Simulation summary

## WTi2IrO8 (space group Cmm2), -1.5% uniaxial deformation along [001]
DFT-PBEsol results
atomic volume: 10.6 Å3/atom

## BiTlF6 (space group Fm-3m)
DFT-PBEsol results
atomic volume: 21.4 Å3/atom

## Li3NbS2Se2 (space group Cmm2), under biaxial strain of +0.8% in the (100) plane
DFT-r2SCAN results
atomic volume: 29.3 Å3/atom

## Ru3ZnSi2 (space group P4/mmm), at 6 GPa
DFT-r2SCAN results
atomic volume: 12.4 Å3/atom

## Kr (space group P63/mmc)
r2SCAN+D3(BJ) results
atomic volume: 46.3 Å3/atom

## C12H4F4Cl2Se2 (space group P-1), -0.5% uniaxial strain along [010]
rVV10 results
atomic volume: 13.2 Å3/atom

## LiNbRuGe (space group F-43m)
GAM results
atomic volume: 14.1 Å3/atom

## ReFe2Si3 (space group Cmmm)
MS-B86bl results
remark: doubtful
atomic volume: 14.4 Å3/atom

## PtPdSi4 (space group R-3m)
SCAN+rVV10 results
atomic volume: 15.6 Å3/atom

## rock-salt KBr (space group Fm-3m), +1.5% uniaxial deformation along [111]
DFT-PBEsol results
atomic volume: 35.4 Å3/atom
experiment: unstrained KBr (Fm-3m): volume 35.69 Å³/atom (diffraction)

## SnY4S7 (space group P-3m1), external pressure of 1.5 GPa
rev-vdW-DF2 results
atomic volume: 24.2 Å3/atom

## YCd4 (space group Pmma)
PET-OMat-S (machine-learned potential) results
atomic volume: 23.9 Å3/atom